* TaInSb2O (C2/m, #12), under 12 GPa pressure: PBEsol atomic volume 20.8 Å3/atom
* Zr2Ti2Pt3Si5 (C2): PET-OMat-S (machine-learned potential) atomic volume 16.3 Å3/atom
* InGaAl2O6 (R3), +2% biaxial strain in the (0001) plane: PBE atomic volume 10.4 Å3/atom
* germanium-III: Tersoff (force field) atomic volume 21.8 Å3/atom [measured: volume = 20.45 Å³/atom (diffraction)]
* NiCo (Pm-3m, #221): AM05 atomic volume 10.6 Å3/atom
* ordered Cd0.5Zn0.5O (P3m1, #156), (0001) plane strained biaxially by -1%: PBEsol atomic volume 13.8 Å3/atom
* Ni3Co3Fe2 (P4mm, #99), -1.5% [110] uniaxial strain: PBEsol atomic volume 10.5 Å3/atom
* CuAu-type In0.5Ga0.5P: MACE-MPA-0 (machine-learned potential) atomic volume 23.8 Å3/atom
* cubic barium chloride: PET-MAD-S 1.6 (machine-learned potential) atomic volume 32.9 Å3/atom [measured: volume = 32.95 Å³/atom (diffraction)]
* InTiLa2O6 (R-3, #148): SevenNet-l3i5 (machine-learned potential) atomic volume 13.5 Å3/atom
* ordered Sn0.5Ge0.5O2 (P2_12_12, #18): rigid-ion Morse (force field) atomic volume 10.6 Å3/atom
* Mn3CoSi4 (R3): PET-OMat-S (machine-learned potential) atomic volume 11.4 Å3/atom
* SbB7N8 (Cmm2): GFN1-xTB (tight binding) atomic volume 8.7 Å3/atom
* Pt3CoGeSi3 (Pm): PET-OMat-S (machine-learned potential) atomic volume 14.8 Å3/atom
* ordered Mg0.5Cd0.5S0.5Se0.5 (Pmm2, #25), (001) plane strained biaxially by -1%: PBEsol atomic volume 25.1 Å3/atom
* ordered PbS0.2Se0.4Te0.4 (R3m, #160): PET-OMat-S (machine-learned potential) atomic volume 31.5 Å3/atom
* HfTa2Fe (P4/mmm): LDA atomic volume 16.1 Å3/atom
* BiSbSe3 (R3m, #160): PBE+D3 atomic volume 28.2 Å3/atom
* VTi2Hf2N5 (R3m, #160): SevenNet-0 (machine-learned potential) atomic volume 10.4 Å3/atom
* Sn2TiS5Se (P3m1, #156): rev-vdW-DF2 atomic volume 22.2 Å3/atom
* Al2Ni (Immm, #71): r²SCAN atomic volume 13.1 Å3/atom
* tungsten carbide (WC) (P6_3mc, #186): PBEsol atomic volume 12.4 Å3/atom [measured: WC (P-6m2): volume = 10.32 Å³/atom (diffraction)]
* Bi2Cd3S2Cl8 (C2/m, #12): PET-OMAD-S+D3(BJ) (machine-learned potential) atomic volume 24.6 Å3/atom
* zinc metasilicate (ZnSiO3) (Ibam, #72), (100) plane strained biaxially by +1%: MACE-MPA-0 (machine-learned potential) atomic volume 14.6 Å3/atom [measured: unstrained ZnSiO3 (C2/c): volume = 11.05 Å³/atom (diffraction)]